Compound	Space group	Method	Result	expt.
CuP2	P21/c	HSE06+D3	calculated VBM–CBM gap 1.45 eV	band gap 1.51 eV (optical absorption edge at room temperature)
Sc2Au	Pnma	r²SCAN, harmonic	maximum phonon frequency (r2SCAN) 260 cm^-1; r2SCAN minimum phonon frequency ω<sub>min</sub> over cell-doubling modes (< 0 if imaginary) 34 cm^-1; ω<sub>upper</sub>/ω<sub>lower</sub> of the lowest phonon gap (r2SCAN, 1 if none) 1.21; r2SCAN rms vibrational amplitude of Au per Cartesian direction at 0 K 0.03452 Å; average vibrational frequency of Au (r2SCAN) 83 cm^-1; mean force constant of Au (r2SCAN) 97 N/m	-